Calculated properties

| Crystal | Symmetry | Case | Theory | Remark | Result | measured |
|---|---|---|---|---|---|---|
| beta-trisilicon tetranitride | - | started as P63/m | GGA-PBEsol | doubtful: it includes the strain energy of another functional's geometry | energy difference ΔE with respect to the P31c phase -0.30 meV/atom | - |
| Al₂NP | P3m1 | -1.2% biaxial strain in the (0001) plane | PET-OMat-S (machine-learned potential) | - | mean atomic volume 15.0 Å3/atom | - |
| CoPtNi₂ | Cmmm | - | r²SCAN | - | DOS near EF (about ±0.2 eV) 0.820 states/eV per atom; average Fermi velocity 3.392 10⁵ m/s; spin polarisation of the electronic states near the Fermi level -61.28 %; largest atomic spin magnetic moment 2.067 μ_B | - |
| Ni₃Al₄ | R-3m | +2.25% shear strain between [0001] and [1-100] | GGA-PBE | - | DOS near EF (about ±0.2 eV) 0.572 states/eV per atom | - |
| TaW₂N₃ | Amm2 | +3% biaxial strain in the (100) plane | revPBE | - | DOS near EF (about ±0.2 eV) 0.488 states/eV per atom | - |
| ordered Hf₀.₅Zr₀.₅N | P-6m2 | - | revPBE | doubtful | average Fermi velocity 5.664 10⁵ m/s | - |
| Al2PAs | R3m | - | GGA-PBE | without LO-TO splitting | highest optical phonon frequency at Γ 408 cm-1 | - |
| B1 indium mononitride | - | - | GGA-PBE | - | mean atomic volume 13.0 Å3/atom | InN (P63mc): volume 15.39 Å³/atom (diffraction) |
| ordered Nb₀.₂₅Ta₀.₇₅Co₂ | P3m1 | - | MACE-MPA-0 (machine-learned potential) | - | lowest optical phonon frequency at Γ (imaginary shown as negative) 62.38 cm-1 | - |
| VMo₂N₃ | P-6m2 | +2.4% biaxial strain in the (11-20) plane | PET-OMat-S (machine-learned potential) | - | strain energy Es 25.17 meV/atom; half-trace of the in-plane stress tensor (compression negative) 16.84 GPa | - |
| cassiterite (tin(IV) oxide) | - | -3% uniaxial strain along [001] | GGA-PBE | - | lowest optical phonon frequency at Γ (imaginary shown as negative) 105.4 cm-1 | - |
| Hg4S2SeTe | P3m1 | P3m1 order with 20% unlike pairs | PBE0 | - | theoretical electronic band gap 0.21 eV | - |
| WMoO4 | P-6m2 | - | rev-vdW-DF2 | - | directional harmonic mean hole mass ⟨1/mh*⟩⁻¹ 0.495 m₀ | - |
| TaSi₂C₃ | P3m1 | - | PET-MAD-S 1.6 (machine-learned potential) | - | mean atomic volume 11.6 Å3/atom | - |
| GaSb | F-43m | on the lattice of GaBi | GGA-PBE | - | mean nearest-neighbour distance 2.794 Å; average distance from the Sb site to its 4 nearest neighbors 2.794 Å | - |
| Sb₂Se₂Te | R-3m | -1.5% uniaxial strain along [1-100], other dimensions held | PBE+D3(BJ) | - | strain energy Es 1.825 meV/atom; uniaxial stress (tension positive) -1.377 GPa | - |